DFT results

compound; space group; case; measured; functional; result
PbGe2SiO8; P2; -; -; DFT (PBE); Debye temperature derived from elastic moduli 518.8 K
Co2PdFe; #11; -; -; DFT (PBEsol); "a-axis lattice constant 5.160 Å; b-axis length 2.594 Å; length of lattice vector c 7.487 Å; theoretical density 9.860 g/cm3; mean distance to the closest neighbouring atom 2.457 Å; lattice angle β of the conventional cell 109.6 °"
rock-salt HfN; Fm-3m; on the lattice of ScN; "unstrained HfN (Fm-3m): Young's modulus 420 GPa (ceramic, 298 K, stoichiometric, porosity unknown), C12 119 GPa (295 K, neutron scattering); unstrained HfN (cubic, Fm-3m): shear modulus 202 GPa; unstrained HfN (rock salt, Fm-3m): C44 150 GPa"; DFT (PBEsol); "electronic density of states near the Fermi level (within about 0.2 eV) 0.294 states/eV per atom; mean Fermi speed 11.20 10⁵ m/s; GH 174.4 GPa; Young's modulus E in the Hill approximation 440.4 GPa; second-order elastic constant C12 119.6 GPa; second-order elastic constant C44 124.4 GPa"
MnFeNi2; #119; -; -; DFT (PBE); "electronic density of states near the Fermi level (within about 0.2 eV) 0.756 states/eV per atom; mean Fermi speed 2.911 10⁵ m/s; spin polarization ratio near the Fermi energy -33.52 %; largest atomic spin magnetic moment 3.254 μ_B"
Na2Nb4O11; C2/m; -; Na2Nb4O11 (C2/c): volume 12.01 Å³/atom (diffraction); SevenNet-0+D3(BJ) (machine-learned potential); cell volume per atom 15 Å^3/atom
ordered Ge0.875Sn0.125; #156; +2% (0001) biaxial strain; -; DFT (PBEsol); cell volume per atom 25 Å^3/atom
calcite-type GaBO3; -; -1.5% uniaxial strain parallel to [1-100]; unstrained GaBO3 (R-3c): a = 4.566, c = 14.176 Å (single crystal, 100 K, single-crystal X-ray diffraction); DFT (PBEsol); "a-axis lattice constant 4.544 Å; length of lattice vector c 14.23 Å; theoretical density 4.981 g/cm3; mean distance to the closest neighbouring atom 1.500 Å; minimum distance from Ga to its nearest neighbors 1.979 Å; longest Ga–neighbour distance in the first coordination sphere 2.007 Å"
Zr3Si3N8; #146; -; -; PET-OMAD-S (machine-learned potential); lowest zone-center optical phonon frequency (negative if imaginary) 116.6 cm⁻¹
Au7Zn; #10; -; -; TPSS; electronic density of states near the Fermi level (within about 0.2 eV) 0.283 states/eV per atom
Zr2TiSiO8; #119; -1% (001) biaxial strain; -; rigid-ion Morse (force field); "strain energy Es 3.772 meV/atom; average in-plane stress (tensile positive) -5.281 GPa"
HfSiO4; #216; -2.4% (001) biaxial strain; -; GW (G0W0@PBE); calculated Eg^dir 6.991 eV
NaCuNb2O6; #146; -; -; DFT (PBEsol); cell volume per atom 11 Å^3/atom